Computed values

When Ba2SrSn3O9 (space group P2/m) (on the lattice of Ba2SrTi3O9) is calculated with GGA-PBEsol, the average distance from each atom to its closest neighbor is 2.134 Å and the average of the 6 shortest interatomic distances from the Sn site is 1.978 Å.

We ran SevenNet-0 (machine-learned potential) on Ca2LaTaO6 (space group Pmm2) (remark: without LO-TO splitting) and found that its highest phonon wavenumber at q = 0 (without LO–TO splitting) is 799 cm^-1.

We ran rev-vdW-DF2 on CdBi4Te7 (space group P-3m1) (at 4 GPa) and found that its lattice parameter a is 4.314 Å, its unit cell dimension c is 22.96 Å, its volumetric mass density is 8.262 g/cm³, its average distance from each atom to its closest neighbor is 3.036 Å and its average of the 6 shortest interatomic distances from the Cd site is 2.975 Å.

Measurements on CaSiO3 (P-1) find a volume of 13.23 Å³/atom (diffraction). We ran LDA on CaSiO3 (space group Pnma) and found that its V/N is 8.9 Å^3/atom.